crystal	space group	functional	remark	result	measured
Sr2ScTaO6	#123	r2SCAN meta-GGA	without LO-TO splitting	ω_max(Γ) 854 cm^-1	-
CsInO2	#166	TM	-	mean atomic volume 17.0 Å³ per atom	-
Na2MgSbH	#123	DFT (PBEsol)	-	computed band gap Eg 0.00 eV	-
Li3H3ICl2Br3	#8	r2SCAN meta-GGA	-	E_f -1.10 eV/atom	-
MgHgCdS3	#44	HISS+SOC	-	computed band gap Eg 2.43 eV	-
KRb3Li2Bi2	#6	HISS	-	hole conductivity effective mass (directional harmonic mean) 1.972 mₑ; G_VRH 6.93 GPa; isotropic Young's modulus in the Voigt–Reuss–Hill (VRH) scheme 17.63 GPa; max. Γ phonon freq. (computed cell) 421.2 cm^-1; formation energy referenced to the Cmcm phases of Rb2LiBi and K2LiBi 2.086 meV/atom; Poisson's ratio (Hill) 0.272	-
chalcopyrite CuInS2	-	AM05	-	mean atomic volume 21.2 Å³ per atom	volume = 21.20 Å³/atom (diffraction)
Ti2PtPdCu2Al2	#115	SevenNet-0 (machine-learned potential)	doubtful: it relaxed to a cell whose proportions differ from the given one's by over 8%	min. optical phonon freq. at Γ (imag. as negative) 31.27 cm^-1	-